Calculated properties

Compound & Symmetry & System & Method & Remark & Result & observed \\
\hline
rutile TiO$_{2}$ & P4$_{2}$/mnm & - & LDA & - & lowest optical phonon frequency at Γ (imaginary shown as negative) 94.92 cm⁻¹ & - \\
PtRu$_{2}$GaAl$_{2}$ & Cmmm & at 5 GPa & PBE & - & longest Ga bond length in the first coordination shell 2.608 Å; change in cell volume -2.325 % & - \\
Be$_{2}$C & Fm$\bar{3}$m & +2.4% (110) biaxial strain, out-of-plane dimension fixed & PBEsol & - & ΔE vs. the undeformed cell 12.70 meV per atom; ⟨σ$_{∥}$⟩ (tension positive) 12.05 GPa & - \\
In$_{5}$P$_{4}$Sb & I$\bar{4}$m2 & +2% axial strain along [100] at fixed cross-section & PBEsol & - & mean nearest-neighbour (NN) spacing 2.596 Å; distance from antimony to the closest atom in its first coordination shell 2.772 Å; longest Sb bond length in the first coordination shell 2.778 Å & - \\
Rh$_{2}$InGe$_{3}$ & Fmm2 & - & PET-MAD-S 1.6 (machine-learned potential) & - & G$_{VRH}$ 45.28 GPa; aggregate Young's modulus Y (VRH) 121.4 GPa & - \\
CuAu-ordered GaAlN$_{2}$ & - & - & PBEsol & doubtful: it includes the strain energy of another functional's geometry & ΔE (vs. Cm phase) 7.54 meV per atom & - \\
Ge$_{3}$Si$_{2}$C & P3m1 & biaxially strained by +2% in the (11$\bar{2}$0) plane & PET-OMat-S (machine-learned potential) & - & volume 19.1 Å3/atom & - \\
CeCdCuO$_{4}$ & I4mm & - & r2SCAN & - & near-Fermi-level density of states (DOS, window half-width ≈ 0.2 eV) 0.120 states/eV per atom & - \\
ZnSe & Fm-3m & - & PBE+D3(BJ) & - & near-Fermi-level density of states (DOS, window half-width ≈ 0.2 eV) 0.271 states/eV per atom; average Fermi velocity 4.996 10⁵ m/s; energy difference ΔE with respect to the zincblende phase 233.5 meV per atom & - \\
Hf$_{2}$WMoN$_{4}$ & P4mm & - & PBE & - & volume 10.9 Å3/atom & - \\
B$_{2}$O$_{3}$ & R$\bar{3}$c & biaxially strained by +3% in the (0001) plane & r²SCAN+rVV10 & - & computed min. direct gap 5.472 eV & - \\
α-ZrSi & - & biaxially strained by -1.5% in the (001) plane & PBEsol & - & volume 16.9 Å3/atom & unstrained ZrSi (Pnma): volume = 17.41 Å³/atom (diffraction) \\
Ge4Sn & I-4m2 & - & r2SCAN & - & ΔH$_{f}$ 0.04 eV per atom & - \\
ZrTaCu$_{2}$ & P4mm & - & PBEsol & - & near-Fermi-level density of states (DOS, window half-width ≈ 0.4 eV) 0.878 states/eV per atom & - \\
NiSb & P6$_{3}$/mmc & initial structure: wurtzite & r2SCAN & - & crystallographic density D$_{x}$ 7.213 g/cm3; mean nearest-neighbour (NN) spacing 2.497 Å; unit-cell parameter a 4.325 Å; unit-cell parameter c 5.130 Å; shortest Ni nearest-neighbor distance 2.497 Å & a = 3.942, c = 5.155 Å (breithauptite, niccolite type, 298 K, X-ray diffraction); NiSb (breithauptite, P63/mmc): density = 8.74 g/cm³ (X-ray density) \\
Lu$_{3}$CrPbO$_{8}$ & Cmcm & - & PBE+U & - & ΔH$_{f}$ -3.05 eV per atom & - \\
Ti$_{4}$S$_{6}$TeSe & Pm & - & PBE+D3(BJ) & - & computed band gap 0.00 eV & - \\
Fe4SnSi3 & R3 & - & SevenNet-0 (machine-learned potential) & without LO-TO splitting & top zone-centre optical mode 368 cm⁻¹ & - \\
Co$_{7}$PtPd$_{6}$ & P4/mmm & at 4 GPa & WC & - & near-Fermi-level density of states (DOS, window half-width ≈ 0.4 eV) 1.190 states/eV per atom; spin polarisation in the vicinity of the Fermi level -69.61 %; maximum spin magnetic moment on a single atom 1.889 Bohr magnetons & - \\
Ba$_{3}$In$_{2}$O$_{6}$ & I4/mmm & biaxially strained by -0.8% in the (100) plane & PBE & - & average electron effective mass 0.31 mₑ & - \\
InSb & - & biaxially strained by +1% in the (111) plane & PBE & - & volume 37.0 Å3/atom & unstrained InSb (F-43m): volume = 33.98 Å³/atom (diffraction) \\
Cu$_{2}$GaVSe$_{4}$ & I$\bar{4}$ & - & HSEsol & - & maximum spin magnetic moment on a single atom 1.807 Bohr magnetons & - \\
YAgOSe & R3m & at 12 GPa & PBE & - & volume 16.8 Å3/atom & - \\
LiCuCrF$_{6}$ & P4$_{2}$nm & - & PBE+U & - & volume 11.3 Å3/atom & - \\
CoNi$_{3}$Si$_{4}$ & Pm & at 4 GPa & PBE & - & longest Si bond length in the first coordination shell 2.654 Å; change in cell volume -2.209 % & - \\
antiperovskite Cr$_{3}$GaN & - & - & PBEsol & - & unit-cell parameter a 3.779 Å; crystallographic density D$_{x}$ 7.379 g/cm3; mean nearest-neighbour (NN) spacing 2.046 Å & a = 3.879 Å (cubic antiperovskite) \\
BaVSe3 & P63/mmc & spins ferromagnetic & PBEsol & - & volume 23.9 Å3/atom & BaVSe3 (P63/mmc): volume = 24.87 Å³/atom (diffraction) \\
NaBiZr$_{2}$O$_{6}$ & P4/mmm & - & PBE & - & volume 14.2 Å3/atom & - \\
LiCuO2 & C2/m & at 10 GPa & PBEsol & - & volume 8.4 Å3/atom & - \\
GeSi4 & R-3m & - & TPSS & - & computed min. direct gap 1.425 eV & - \\
ZnS & P6$_{3}$/mmc & - & PBEsol & - & lowest optical phonon frequency at Γ (imaginary shown as negative) 65.68 cm⁻¹; average high-frequency dielectric constant 10.85 & ZnS (phase not stated): electronic permittivity = 5.1 (from n squared) \\
Na$_{3}$Cl$_{2}$I & P$\bar{3}$m1 & biaxially strained by +2.4% in the (0001) plane & PBE & - & out-of-plane strain normal to (0001) -2.006 % & - \\